Simulation summary

Task: estimate the GGA-PBE result for Cu2Ga2SeS3 (I4/mmm, No. 139) (remark: doubtful: it includes the strain energy of another functional's geometry).
Answer: energy of mixing from CuGaSe2 and CuGaS2 in the P4/mmm structure 21.84 meV/atom

As measured, Pd (Fm-3m) has a volume of 14.75 Å³/atom (diffraction).
Task: estimate the GGA-PBEsol result for Pd (Fm-3m).
Answer: volume 14.6 Å³/atom

Task: estimate the PET-OMAD-S (machine-learned potential) result for Nb4Si3C (Pm-3m, No. 221).
Answer: shear modulus (Hill average) 72.85 GPa, Young's modulus (Hill average) 192.4 GPa and highest zone-centre vibration of the computed cell 437.9 cm⁻¹

Task: estimate the SCAN result for MgCo2S4 (Fd-3m, No. 227).
Answer: volume 16.5 Å³/atom

Q: What does DFT-LDA give for TiMoN (I4_1md, No. 109)?
A: The density of states within about 0.4 eV of the Fermi level is 0.744 states/eV per atom.

Task: estimate the GGA-PBE result for the (001) Ru3Rh surface (Cmcm, No. 63) (d_slab = 4.3 Å).
Answer: surface energy 2.42 J/m2

Q: What does MACE-MPA-0 (machine-learned potential) give for Al3InGa4Sb8 (P1, No. 1)?
A: The volume is 30.5 Å³/atom.

Q: What does revTPSS give for the (11-20) ordered Li2S0.5Se0.5 surface (R-3m, No. 166) (d_slab = 10.4 Å)?
A: The ionization energy is 5.34 eV.